compound & space group & case & theory & remark & calculated band gap [eV] & lab value \\
\hline
cubic In4BiP3 (indium bismuth phosphide) & P-43m & - & DFT (r2SCAN) & - & 0.0 & - \\
trigonal W2CrSe4Te2 & P3m1 & uniaxial ε_[0001] = -3.6%, ε⊥ = 0 & DFT (r2SCAN) & not the ground state; doubtful & 0.7 & - \\
cubic tantalum hemicarbide & Fd-3m & - & optB88-vdW & - & 0.0 & Ta2C (hexagonal L'3 type, P63/mmc): band gap 0 eV (a metal, no gap) \\
trigonal TiSnS4 (titanium tin sulfide) & P-3m1 & - & DFT-LDA & - & 0.3 & - \\
tetragonal Tl3BiSe4 (thallium bismuth selenide) & I4/mmm & - & HSEsol & - & 0.0 & - \\
orthorhombic Sc2SnTe4 (scandium tin telluride) & Cmmm & - & WC & - & 0.0 & - \\
trigonal Ba2ZnH6 (barium zinc hydride) & P-3m1 & - & TM & - & 1.8 & - \\
tetragonal SrMoF6 (strontium molybdenum fluoride) & I4/m & - & vdW-DF-C09 & - & 0.0 & - \\
orthorhombic CGe & Pmm2 & - & r2SCAN+SOC & - & 0.0 & - \\
tetragonal Mg3Zn2Se5 (magnesium zinc selenide) & I-4m2 & uniaxial strain ∥ [110]: +3% & hybrid DFT (HSE06) & - & 2.9 & - \\
orthorhombic WNbS2Se2 & Amm2 & - & BEEF-vdW & - & 0.0 & - \\
trigonal calcium metatantalate & P-31m & - & hybrid DFT (HSE06) & - & 5.3 & CaTa2O6 (phase not stated): band gap 4.0 eV \\
monoclinic ZnN6 (zinc nitride) & P21/c & (100)-plane biaxial strain: +1% & HSE12s & - & 5.1 & - \\
rhombohedral In4Se3S & R3m & uniaxial strain ∥ [11-20]: -1% & HSE06+D3(BJ) & - & 1.3 & - \\
monoclinic Cu3AsO2Se2 & C2 & - & hybrid DFT (HSE06) & - & 0.0 & - \\
h-BN & P63/mmc & +1.2% uniaxial strain along [1-100] & rev-vdW-DF2 & - & 4.0 & unstrained BN (hexagonal, P63/mmc): band gap 6.0 eV \\
tetragonal MgZnS2 (magnesium zinc sulfide) & I-42d & - & hybrid DFT (HSE06) & - & 3.9 & - \\
A15 V3Ge & Pm-3n & -1.2% uniaxial strain along [110] & HISS & - & 0.0 & unstrained V3Ge (A15, Pm-3n): band gap 0 eV (a metal, no gap) \\
tetragonal TlInSeCl6 & I-4 & - & hybrid DFT (HSE06) & - & 2.9 & - \\
Al3GaP2AsSb & Pmm2 & - & SCAN & - & 0.9 & - \\
InGaN2 & R3m & at 4 GPa & hybrid DFT (HSE06) & - & 1.4 & In0.5Ga0.5N (alloy, wurtzite, P63mc): band gap 1.75 eV (film, 295 K, optical absorption) \\
W3RhAl4 & Cmmm & - & HISS & - & 0.0 & - \\
rhombohedral MgIn2HfO6 (magnesium indium hafnium oxide) & R3 & - & HSEsol & - & 4.1 & - \\
half-Heusler ScPdSb & - & (001)-plane biaxial strain: +1.5% & hybrid DFT (HSE06) & - & 0.4 & unstrained ScPdSb (F-43m): band gap 0.23 eV \\